Computed values

compound	space group	functional	result	expt.
P$_2$Pt$_8$Y	C2/m	DFT-r2SCAN	absorption of a small sphere in water (400 to 700 nm) 16 μm²/μm³; absorption of a small sphere in water (700 to 1350 nm) 4.6 μm²/μm³	-
C$_{11}$H$_{13}$BrN$_2$O$_2$S$_2$	P-1	r2SCAN+rVV10	mean Bader charge (C) 0.23 e; mean Bader charge (H) 0.10 e; mean Bader charge (O) -1.15 e; mean Bader charge (N) -0.83 e; mean Bader charge (S) 0.10 e; mean Bader charge (Br) -0.08 e	-
Rb2IrBr2F4	I4/mmm	DFT-r2SCAN	net moment 0.1 μB per atom	-
Cu3Au2Al	Cmmm	DFT-r2SCAN	colour CIELAB (L*) 86; colour CIELAB (a*) 9; colour CIELAB (b*) 15; colour CIELAB (C*) 17	-
CePdAl3	No. 107	DFT-r2SCAN	mean Bader charge (Ce) 1.43 e; mean Bader charge (Pd) -2.93 e; mean Bader charge (Al) 0.50 e	-
CuHf$_3$Pd$_2$	P4/mmm	DFT-r2SCAN	resistivity times mean free path along worst axis 14.2 ×10⁻¹⁶ Ω m²	-
AgAl$_3$Zr$_{12}$	P4/mmm	DFT-r2SCAN	reflectance (450 nm) 55 %; reflectance (550 nm) 56 %; reflectance (633 nm) 58 %; reflectance (650 nm) 59 %	-
Fe$_3$LaTa$_2$	P4/mmm	DFT-r2SCAN	volume 17 Å³ per atom	-
C11H22INO2	P21	r2SCAN+rVV10	field gradient Vzz (N) -0.30 ×10²¹ V/m²; field gradient's asymmetry (N) 0.70; quadrupole coupling size (N) 0.149 MHz; highest NQR line (N) 0.138 MHz; field gradient Vzz (I) -7.39 ×10²¹ V/m²; field gradient's asymmetry (I) 0.46	-
BaSi$_6$Y$_2$	P6/mmm	DFT-r2SCAN	nearest neighbours (Si–Si) 2.29 Å; nearest neighbours (Y–Si) 3.18 Å; nearest neighbours (Ba–Si) 3.24 Å	-
CrVO4	P2/c	r2SCAN+U	volume 10 Å³ per atom	CrVO4 (Cmcm): volume 11.38 Å³/atom (diffraction)
BaNdNpO$_6$	P-31c	DFT-r2SCAN	nearest neighbours (Np–O) 2.02 Å; nearest neighbours (Nd–O) 2.37 Å; nearest neighbours (Ba–O) 2.73 Å	-
Cl$_6$Pb$_2$Sn	P4$_2$/mnm	r2SCAN+rVV10	mean electron mass 0.63 electron masses	-
Al$_4$C$_3$NV$_8$	P-3m1	DFT-r2SCAN	plasma frequency 3.86 eV; rms Fermi velocity 3.37 ×10⁵ m/s; resistivity times mean free path 12.7 ×10⁻¹⁶ Ω m²; lowest plasma frequency 1.58 eV; highest plasma frequency 4.59 eV; resistivity times mean free path along best axis 9.24 ×10⁻¹⁶ Ω m²	-
RbYBe2F8	C2/m	DFT-r2SCAN	energy of formation -3.7 eV per atom	-
C$_4$MoTa$_4$	I4/m	DFT-r2SCAN	mean Bader basin volume (Ta) 11.9 Å³; mean Bader basin volume (Mo) 15.5 Å³; mean Bader basin volume (C) 11.0 Å³	-